Ra3Fe2O7 (Ccce, #68) / r²SCAN+U / largest atomic moment: 3.32 μB / magnetisation: 0.51 T / lead of parallel spins over the best other order: 2 meV per magnetic atom
ThMn2CoGe (I4mm, #107) / r2SCAN meta-GGA / energy of formation: -0.33 eV per atom
hexagonal La2O2S (P-3m1, #164) / DFT (PBE) / energy of formation: -3.16 eV per atom [experiment: formation enthalpy -1724 kJ/mol (powder, average of compiled experimental values)]
AlSi4C4N (I-4, #82) / r²SCANh / energy of formation: -0.44 eV per atom
HfCoSn (F-43m, #216) / r2SCAN meta-GGA / shear modulus: 60 GPa / Young's modulus: 155 GPa
CdSiN2 (Pna21, #33) / an optimally tuned hybrid (PBE-based) / tuned share of exact exchange at short range: 22.8 % / spread of the Wannier function that it's tuned on: 1.50 Å²
NbRhSi (Pnma, #62) / r2SCAN meta-GGA / density: 8.47 g/cm³ / cohesive energy: 6.45 eV/atom / states at Fermi level: 0.19 per eV per atom
Rb2AlNbO5 (P-6m2) / r2SCAN meta-GGA / net moment: 0.00 μB per atom
Sr3Cr10O16 (P21/m, #11) / r²SCAN+U (remark: the magnetic order is undecided) / largest atomic moment: 2.99 μB / magnetisation: 0.00 T / lead of parallel spins over the best other order: -37 meV per magnetic atom
Na4TiS4 (P-421c) / r²SCAN+rVV10 / shear modulus: 6.5 GPa / Young's modulus: 18 GPa
Ag2PdCl6 (Pnnm, #58) / r2SCAN meta-GGA / energy of formation: -0.63 eV per atom
SrTaSbO6 (P312, #149) / r2SCAN meta-GGA / density: 6.17 g/cm³ / energy above competing phases: 54 meV/atom / cohesive energy: 5.89 eV/atom
Li2NiAlO4 (Imma) / r2SCAN meta-GGA / density: 4.26 g/cm³ / cohesive energy: 5.01 eV/atom / states at Fermi level: 0.221 per eV per atom
rock-salt LaP (Fm-3m) / HSE06 hybrid DFT / calculated least direct gap: 0.53 eV
ScCoAl (Pnma, #62) / r2SCAN meta-GGA / volume: 15.4 Å³ per atom
Ca3Si4 (P-3m1, #164) / r2SCAN meta-GGA / energy of formation: -0.35 eV per atom [experiment: Ca3Si4 (P63/m): formation enthalpy -284.2 kJ/mol (powder, 298 K, Knudsen effusion mass spectrometry and microbalance)]
KCu4Se4 (Cmmm) / r²SCAN+rVV10 / energy of formation: -0.41 eV per atom
PdTe2I6 (P-1) / r²SCAN+rVV10 / calculated band gap: 1.22 eV
EuGe2-type SrGe2 / DFT (PBE) / net moment: 0.00 μB per atom
NaV2O4 (P2/m) / r2SCAN meta-GGA / density: 3.86 g/cm³ / energy above competing phases: 56 meV/atom / cohesive energy: 5.62 eV/atom / states at Fermi level: 0.23 per eV per atom
CaCu5-type ThIr5 / r2SCAN meta-GGA / net moment: 0.00 μB per atom
BaCuZn3P3 (Cmc21) / DFT (PBE) / density: 5.32 g/cm³ / energy above competing phases: 18 meV/atom / cohesive energy: 2.89 eV/atom / states at Fermi level: 0.01 per eV per atom
SrMgPt (Pnma) / r2SCAN meta-GGA / net moment: 0.00 μB per atom
LiNiCr3S6 (R3) / r2SCAN meta-GGA / calculated least direct gap: 0.87 eV
NaCaLuF6 (P3) / HSE06 hybrid DFT / net moment: 0.00 μB per atom
ScNi3Be2 (P6/mmm, #191) / r2SCAN meta-GGA / shear modulus: 96.6 GPa / Young's modulus: 241 GPa
Na2SrO2 (Fdd2, #43) / r²SCANh / net moment: 0.00 μB per atom
Pt2Ge3Ir2S5 (P1) / HSE06 hybrid DFT / calculated band gap: 0.65 eV
TaVH2Se4 (P-6m2, #187), gap: HSE06, wavelength: 589, thickness: 500 / r²SCAN+rVV10 with independent particles and HSE06's gap / electronic permittivity by independent particles: 11.24
Zn4TeS3 (I-42m, #121) / HSE06 hybrid DFT / calculated least direct gap: 2.74 eV
YAuTe2 (Pmn21, #31) / HSE06 hybrid DFT / calculated band gap: 0.90 eV
BaCdSb (C2/m, #12) / r2SCAN meta-GGA / energy of formation: -0.89 eV per atom